DFT results

Calculations on KCu2TaSe4 [Ama2] with DFT (r2SCAN) yield a volume of 26.3 Å³ per atom. Experimentally, it has a volume of 25.52 Å³/atom (diffraction). Calculations on Li1 O1 Rb1 [Pnma] with DFT (PBE) yield a volume of 17.8 Å³ per atom. Experiment gives Li1 O1 Rb1 (Pnma) a volume of 17.11 Å³/atom (diffraction). With PBE+U, we obtain for Mg3 Mn2 O6 V1 [C2/m] a volume of 10.3 Å³ per atom. Calculations on Al1 Eu1 F6 Li1 [P2₁/c] with DFT (r2SCAN) yield a volume of 12.4 Å³ per atom. Calculations on Li3Ni2CoO6 [C2/m] with r²SCAN+U yield a volume of 8.3 Å³ per atom. With hybrid DFT (HSE06), we obtain for Ba2 Hf1 O6 Sn1 [P4/mmm] a volume of 14.3 Å³ per atom. Calculations on CaCuTeF [P4/nmm] with DFT (r2SCAN) yield a volume of 18.8 Å³ per atom. With r²SCAN+U, we obtain for olivine lithium cobalt arsenate a volume of 10.9 Å³ per atom.